{"formula": "HgTiO3 (mercury titanate)", "sg": "R3c", "xc": "G0W0@r2SCAN", "offset of the lowest direct bandgap above the fundamental bandgap in one-shot GW before excitonic corrections [eV]": 0.00}
{"formula": "Cd3InAsS3", "sg": "P3m1", "xc": "r2SCAN+rVV10", "theoretical density [g/cm^3]": 5.00, "E_hull (compound itself excluded from the hull) [meV atom⁻¹]": 16, "cohesive energy [eV atom⁻¹]": 3.03}
{"formula": "RhTe", "sg": "P63/mmc", "xc": "vdW-DF-cx", "calculated VBM–CBM gap [eV]": 0.00}
{"formula": "Ni4BeSi", "sg": "C2/m", "xc": "r2SCAN", "shear modulus [GPa]": 95, "elastic modulus (E) [GPa]": 249}
{"formula": "TlBi3Te2I6", "sg": "P-1", "xc": "r2SCAN+rVV10", "bulk modulus B [GPa]": 14}
{"formula": "YMgGe", "sg": "P-62m", "xc": "r2SCAN, with independent particles", "film k at 365 nm": 2.97, "n_film(365 nm)": 2.66}
{"formula": "GdYH2O2 (2 0 1)", "sg": "P4/nmm", "xc": "r2SCAN", "γ_surf [J/m^2]": 0.78}
{"formula": "Na2InAlTe4", "sg": "Pc", "xc": "r2SCAN+rVV10", "formation energy per atom [eV atom⁻¹]": -0.75}
{"formula": "Cs4Hg3Zn3Si2Se12", "sg": "C2/c", "xc": "r2SCAN", "formation energy per atom [eV atom⁻¹]": -0.85}
{"formula": "AgZnAl4", "sg": "P63/mmc", "xc": "r2SCAN", "avg. imaginary dielectric constant from band-to-band transitions (800–2500 nm)": 93.4, "volume-normalized absorption cross-section of a small spherical particle in water, averaged over λ = 700–1350 nm [μm² per μm³]": 1.3, "volume-normalized absorption cross-section of a small spherical particle in water, averaged over λ = 400–700 nm [μm² per μm³]": 4.5}
{"formula": "Ti8C4N3", "sg": "C2/m", "xc": "r2SCAN", "net magnetization [μ_B/atom]": 0.00}
{"formula": "Cs3KRe2N6", "sg": "Cmc21", "xc": "r2SCAN", "net magnetization [μ_B/atom]": 0.00}
{"formula": "Bi12O17(CO3)", "sg": "R3", "xc": "HSE06", "volume per atom [A^3/atom]": 16.4}
{"formula": "CaLa(O2)2F", "sg": "Cm", "xc": "r2SCAN", "volume per atom [A^3/atom]": 12.5}
{"formula": "V2GeSi3", "sg": "P4mm", "xc": "r2SCAN", "volume per atom [A^3/atom]": 13.0}
{"formula": "scheelite-type LuVO4", "sg": "I41/a", "xc": "HSE06", "calculated VBM–CBM gap [eV]": 4.33, "experimental value": "LuVO4 (I41/amd): band gap 3.79 eV (normal-incidence reflectance maximum)"}
{"formula": "Rb2AgVSe4", "sg": "Ibam", "xc": "HSE06", "calculated VBM–CBM gap [eV]": 1.58}
{"formula": "Be3WN4", "sg": "Pmn2_1", "xc": "r2SCAN", "theoretical density [g/cm^3]": 6.23, "E_hull (compound itself excluded from the hull) [meV atom⁻¹]": -10, "cohesive energy [eV atom⁻¹]": 5.79}
{"formula": "NaPrCd2S4", "sg": "P-3m1", "case": "carriers: electrons", "xc": "a thermal average over PBEsol's bands (fitted to HSE06's)", "conduction-band conductivity mass m*_σ based on HSE06 band energies [m_0]": 0.235}
{"formula": "MgAlBiTe", "sg": "R3m", "xc": "r2SCAN+rVV10", "shear modulus [GPa]": 18, "elastic modulus (E) [GPa]": 48}
{"formula": "Ba3Zn7O10", "sg": "Pnnm", "xc": "a symmetry test for piezoelectricity", "largest ratio of the squared effective piezoelectric coefficient e31,f to the absolute permittivity [GPa]": 0.0, "piezoelectric d coefficient for hydrostatic loading [pC/N]": 0.0, "maximum shear piezoelectric coefficient [pC/N]": 0.0, "highest piezoelectric coupling k² for thickness-shear vibration [%]": 0.0}
{"formula": "KCuO2 (potassium cuprate(III))", "sg": "Cmcm", "case": "temperature: 300", "xc": "Boltzmann equation in PET-MAD, on a structure that the potential relaxed and DFT didn't", "off-diagonal fraction κ_OD/κ_L at 300 K (phonon Boltzmann transport, MLFF) [%]": 7.00, "MLIP-BTE ratio of four-phonon to total scattering for heat-conducting modes at T = 300 K [%]": 21.0, "phonon MFP at 50% of cumulative κ_L at 300 K from the Boltzmann transport equation with an MLIP [nm]": 5.3, "aa component of the lattice thermal conductivity tensor at 300 K (phonon Boltzmann equation, ML interatomic potential) [W/m-K]": 1.07, "lattice thermal conductivity along the b axis at 300 K from the Boltzmann transport equation with a machine-learning potential [W/m-K]": 1.75, "c-axis lattice thermal conductivity at 300 K from the Boltzmann transport equation with a machine-learned potential [W/m-K]": 9.31}
{"formula": "AlSn2Ge2", "sg": "I-4", "xc": "r2SCAN+rVV10, from the Fermi surface", "mean intraband plasma frequency [eV]": 3.86}
{"formula": "CsCuScTe3", "sg": "Cmcm", "xc": "r2SCAN", "hyperbolic bandwidth [eV]": 0.46, "chroma C*": 9, "CIELAB L*": 58, "a* (+ red, − green)": -7, "CIELAB yellow-blue coordinate b*": -6, "smallest principal plasma frequency ħω_p [eV]": 0.20}